tetragonal AgRuWTi (space group P4mm, no. 99)
functional: r²SCAN+SOC
average volume per atom: 16 Å^3/atom

B1 KCl, at 4 GPa
functional: PBE0@PBE
calculated direct band gap: 7.923 eV
measured: KCl (rocksalt, Fm-3m) at ambient pressure: band gap = 8.4 eV

B2 ScCd (space group Pm-3m)
functional: DFT (PBEsol)
volumetric mass density: 6.172 g cm⁻³
mean distance to the closest neighbouring atom: 3.018 Å
length of lattice vector a: 3.485 Å
Cd-site bond length averaged over the 8 nearest neighbours: 3.018 Å
measured: a = 3.513 Å (CsCl type, 298 K)

cubic LiNa3 (space group Fm-3m, no. 225)
functional: DFT (PBEsol)
average DOS within approximately ±0.4 eV of the Fermi level: 0.471 states/eV per atom
modulus of rigidity (Hill average): 3.12 GPa
modulus of elasticity (Hill average): 8.38 GPa
frequency of the highest optical mode at Γ in the computed cell: 181.1 cm^-1
ΔH_mix from the Im-3m end members Li and Na: 35.14 meV/atom
isotropic Poisson ratio (VRH): 0.343

tetragonal NbTaP2 (space group P4/mmm, no. 123)
functional: MACE-MPA-0 (machine-learned potential)
modulus of rigidity (Hill average): 86.43 GPa
modulus of elasticity (Hill average): 223.0 GPa
single-crystal elastic constant C11: 287.7 GPa
single-crystal elastic constant C12: 200.5 GPa
single-crystal elastic constant C13: 39.33 GPa
single-crystal elastic constant C33: 458.4 GPa

SrAlGeH (space group P3m1), -1% biaxial strain in the (0001) plane
functional: DFT (PBE)
electron effective mass: 0.23 m₀

SnSi3O8 (space group Immm)
functional: HSE06@PBE
calculated bandgap: 5.6 eV

rhombohedral HgBaO2 (space group R-3m, no. 166)
functional: DFT (PBEsol)
average volume per atom: 24 Å^3/atom
measured: HgBaO2 (P6322): volume = 20.59 Å³/atom (diffraction)

3R-CaSi2 (space group R-3m)
functional: AM05
average DOS within approximately ±0.2 eV of the Fermi level: 0.253 states/eV per atom
mean carrier speed at the Fermi energy: 4.080 10⁵ m/s

IrCuAl2 (space group P4/mmm)
functional: DFT (PBEsol)
remark: without LO-TO splitting
highest Γ-point phonon frequency: 341 cm^-1

B6O (space group R-3m)
functional: DFT (PBEsol)
length of lattice vector a: 5.370 Å
lattice parameter c: 12.26 Å
volumetric mass density: 2.631 g cm⁻³
mean distance to the closest neighbouring atom: 1.575 Å
measured: a = 5.386, c = 12.319 Å (diffraction), density = 2.65 g/cm³ (B4C type, powder, calculated from cell for B12O2, X-ray density)

rock-salt CaS (space group Fm-3m), +2.4% biaxial strain in the (001) plane
functional: HSE06@PBE
calculated direct band gap: 4.421 eV
measured: unstrained CaS (Fm-3m): smallest direct gap = 5.3 eV

Nb3Ir (space group Pm-3n)
functional: PET-OMAD-S (machine-learned potential)
polycrystalline longitudinal elastic wave velocity v_l: 5.227 km/s
transverse sound velocity v_t of the polycrystalline aggregate: 2.700 km/s
Debye characteristic temperature from elastic data: 352.0 K
measured: Debye temperature = 377 K (A15)

CsRbO6Br2 (space group R3m)
functional: r2SCAN meta-GGA
electron effective mass: 0.84 m₀

trigonal CuPdAuIn (space group P3m1, no. 156), using the InAuPdSn cell parameters
functional: DFT-LDA
average DOS within approximately ±0.2 eV of the Fermi level: 0.350 states/eV per atom
mean carrier speed at the Fermi energy: 7.528 10⁵ m/s

hexagonal NbSi2 (space group P6422, no. 181), using the CrSi2 cell parameters
functional: DFT (PBE)
average DOS within approximately ±0.2 eV of the Fermi level: 0.378 states/eV per atom

trigonal ScLu2Mg3 (space group P-3m1, no. 164)
functional: DFT (PBEsol)
polycrystalline longitudinal elastic wave velocity v_l: 3.966 km/s
transverse sound velocity v_t of the polycrystalline aggregate: 2.228 km/s
Debye characteristic temperature from elastic data: 255.7 K

AlCo2Ag (space group P4/mmm)
functional: DFT-LDA
average volume per atom: 12 Å^3/atom

B3N2As (space group I-4m2)
functional: DFT (PBEsol)
calculated bandgap: 0.6 eV

orthorhombic B2NP (space group Amm2, no. 38), under uniaxial strain of -3% in the [100] direction
functional: GFN1-xTB (tight binding)
average volume per atom: 10 Å^3/atom

tetragonal Ge3Si (space group P-4m2, no. 115)
functional: AM05
formation energy per atom: 0.0 eV atom⁻¹

SrGaSiH (space group P3m1)
functional: HSE06@PBE
calculated direct band gap: 1.706 eV

cubic AlSb (space group F-43m, no. 216), (110) plane strained biaxially by +1.5%
functional: PET-MAD-S 1.6 (machine-learned potential)
strain energy: 4.150 meV/atom
half-trace of the in-plane stress tensor (compression negative): 1.495 GPa

Nb3Sb (space group Pm-3n), -3.6% uniaxial strain along [001]
functional: DFT (PBEsol)
strain energy: 21.76 meV/atom
axial stress under uniaxial loading (tensile positive): -11.29 GPa

gamma-AlTi (space group P4/mmm, no. 123), under uniaxial strain of -1.6% in the [110] direction
functional: DFT-LDA
average volume per atom: 15 Å^3/atom

kotulskite (PdTe) (space group P63/mmc), at 1 GPa
functional: DFT (PBE)
average volume per atom: 22 Å^3/atom
measured: PdTe (P63/mmc) at ambient pressure: volume = 21.17 Å³/atom (diffraction)

tetragonal ZrH2, at 16 GPa
functional: r2SCAN meta-GGA
in-plane ρ_0 × λ (⊥ c): 19.18 10⁻¹⁶ Ω m²
ρλ product along [001]: 18.31 10⁻¹⁶ Ω m²

trigonal WSi3C4 (space group P3m1, no. 156)
functional: GFN1-xTB (tight binding)
bulk modulus K: 189 GPa

rock salt ZrN (space group Fm-3m, no. 225), (001) plane strained biaxially by -0.75%
functional: DFT (PBEsol)
average volume per atom: 12 Å^3/atom
measured: unstrained ZrN (Fm-3m): volume = 11.99 Å³/atom (diffraction)

tetragonal HfH2, (001) plane strained biaxially by -1.6%
functional: DFT (PBEsol)
average DOS within approximately ±0.2 eV of the Fermi level: 0.208 states/eV per atom
mean carrier speed at the Fermi energy: 4.309 10⁵ m/s
Drude ħω_p (rms average over x, y and z): 3.989 eV
intraband plasma frequency ω_p (E ∥ ab): 3.960 eV
Drude plasma energy ħω_p along the c axis: 4.045 eV
mean ρ_0 × λ over crystal directions: 17.25 10⁻¹⁶ Ω m²

rhombohedral TlYS2 (space group R-3m, no. 166)
functional: PET-OMAD-S (machine-learned potential)
average lattice thermal conductivity at room temperature: 1.688 W/mK
κ_L (⊥ c, 300 K): 1.990 W/mK
κ_L,c(300 K): 1.085 W/mK
isotopically pure lattice thermal conductivity κ_pure at room temperature, averaged over x, y and z: 1.694 W/mK

NiTiGe half-Heusler, at 6 GPa
functional: GW (G0W0 from PBE)
calculated bandgap: 1.0 eV